Sn₃Zr₃N₈ (R3̄m) was studied in vdW-DF-cx (remark: doubtful), where its mh* (harmonic average over directions) equals 0.783 m_e.
Within DFT-PBE, NaW7 (P-4m2) (+1.5% biaxial strain in the (110) plane) is found to have a relative change in the (110) interplanar spacing of -1.649 %.
Within DFT-PBEsol, Mo2RuN3 (Cmc21) is found to have a density of 9.518 g/cc, a nearest-neighbor distance averaged over all atoms of 2.089 Å, an a-axis length of 2.853 Å, a length of lattice vector b of 14.84 Å, a c-axis length of 5.521 Å and a mean distance d_avg of the 6 nearest atoms from the Ru site of 2.141 Å.
Within DFT-PBEsol, Fe3CoPd3 (Cm) (on the lattice of Fe3CoNi3) is found to have a DOS within ~0.2 eV of EF of 1.199 states/eV per atom, a near-EF spin polarization of -0.55 % and a highest spin moment of any atom of 2.354 Bohr magnetons.
ordered Sn₀.₅Si₀.₅O₂ (P2₁/c) was studied in TPSS, where its calculated band gap equals 2.15 eV.
Within PET-OMat-S (machine-learned potential), MoNbTaC₃ (Imm2) is found to have an E_f of -0.35 eV per atom.
BiY₄AsO₄ (C2/m) (-4.5% axial strain in the [010] direction) was studied in MS2, where its V/N equals 18.7 Å3/atom.
Within DFT-PBE, BaAg5 (P6/mmm) is found to have a V/N of 24.6 Å3/atom. As measured, it has a volume of 21.94 Å³/atom (diffraction).
AlGaO₃ (Cm) (ε_biax = -1.6% in the (100) plane) was studied in DFT-PBEsol, where its distance from O to its farthest first-shell neighbor equals 2.057 Å and its relative change in the (100) interplanar spacing equals 1.902 %.
Within GW (G0W0 from LDA), tetragonal TiPbO₃ is found to have a calculated band gap of 3.19 eV.
Mg5S2Se2Te (R3m) was studied in RPBE, where its E_f equals -1.21 eV per atom.
Within HSEsol, InGaO₃ (R3̄) is found to have a calculated minimum direct band gap of 3.473 eV. Measurements on InGaO3 (β-Ga2O3 type, C2/m) find a band gap of 3.3 eV (approximate).
Within DFT-r2SCAN, CdSiO₃ (C2/m) (remark: doubtful) is found to have a mh* (harmonic average over directions) of 1.336 m_e.
Within DFT-PBE, VBi₂PO₈ (I4̄) is found to have a density of 6.876 g/cc, a nearest-neighbor distance averaged over all atoms of 1.783 Å, an a-axis length of 5.063 Å, a c-axis length of 11.83 Å and a mean distance d_avg of the 4 nearest atoms from the P site of 1.569 Å.
VNbCN (P-6m2) was studied in DFT-PBEsol, where its V/N equals 11.4 Å3/atom.
CsCl-type AgLi was studied in SevenNet-l3i5 (machine-learned potential), where its second-order elastic constant C11 equals 23.70 GPa, its second-order elastic constant C12 equals 38.22 GPa and its second-order elastic constant C44 equals 19.03 GPa.
TiSiO4 (C2) (+2% biaxial strain in the (001) plane) was studied in CHGNet 0.3.0 (machine-learned potential), where its V/N equals 21.1 Å3/atom.
Within MACE-MPA-0 (machine-learned potential), BiLaSr₂O₆ (P4/mmm) is found to have a V/N of 17.4 Å3/atom.
CoGe3Ni2Si3 (I-4m2) was studied in PET-OMat-S (machine-learned potential), where its E_f equals -0.25 eV per atom.
Within DFT-PBE, Zr3TiO6Se2 (Pm) (at 3 GPa) (remark: doubtful) is found to have an electron effective mass m* of 2.58 m_e.
Within DFT-PBEsol, ordered Hg₀.₂Cd₀.₈S₀.₆Se₀.₄ (Cm) (at the lattice parameters of HgZn₄S₃Se₂) is found to have a nearest-neighbor distance averaged over all atoms of 2.448 Å and a mean distance d_avg of the 4 nearest atoms from the Cd site of 2.537 Å.
MnFe₄ (I4/mmm) was studied in PET-OMat-S (machine-learned potential), where its E_f equals 0.03 eV per atom.
Within DFT-PBE, cubic Ti₂C is found to have a V/N of 13.4 Å3/atom.
A two-dimensional structure of SbVTe₄ was studied in DFT-HSE06 (remark: doubtful: differences from other cells or methods may come from unequal k-meshes, smearings or other settings), where its highest spin moment of any atom equals 1.838 Bohr magnetons.
Within DFT-r2SCAN, MgTeO (R3) is found to have an electron effective mass m* of 0.54 m_e.
Within DFT-PBE, Hf2ZrTiO8 (I-42m) is found to have an a-axis length of 5.045 Å, a c-axis length of 10.51 Å, a density of 7.745 g/cc, a nearest-neighbor distance averaged over all atoms of 1.983 Å, a shortest Hf–X distance (X in the first shell) of 2.047 Å and a distance from Hf to its farthest first-shell neighbor of 2.047 Å.
Within PW91, Ni is found to have a V/N of 10.9 Å3/atom. In experiments on it, the volume is 10.94 Å³/atom (293 K, diffraction).
Within PBE+D3(BJ), TiS₂ (P3̄m1) is found to have a second-order elastic constant C13 of 11.60 GPa, a second-order elastic constant C33 of 58.24 GPa, a second-order elastic constant C44 of 20.70 GPa and an isotropic Poisson ratio (VRH) of 0.192.
Within DFT-PBEsol, CdSn₂P₂ (P4mm) (at a pressure of 10 GPa) is found to have an a-axis length of 4.742 Å, a c-axis length of 5.171 Å, a density of 5.882 g/cc, a nearest-neighbor distance averaged over all atoms of 2.516 Å and a mean distance d_avg of the 4 nearest atoms from the Sn site of 2.641 Å.
Within PET-MAD-S 1.6+D3(BJ) (machine-learned potential), a two-dimensional structure of Bi₂Sb₄Te₉ (biaxially strained in plane by -1%) is found to have a strain energy of 1.290 meV/atom and an average in-plane stress σ2D (+ tensile, − compressive) of -0.672 N/m.
rock-salt AgCl (+1.6% axial strain in the [001] direction) was studied in DFT (LDA), where its calculated band gap equals 0.55 eV. In experiments on unstrained AgCl (rock-salt, Fm-3m), the band gap is 3.2 eV (300 K, indirect).
Within DFT-PBE, HfZrN2 (Pmma) (remark: doubtful: it includes the strain energy of another functional's geometry) is found to have an E − E(P6̄m2 ordering) of 1.724 meV/atom.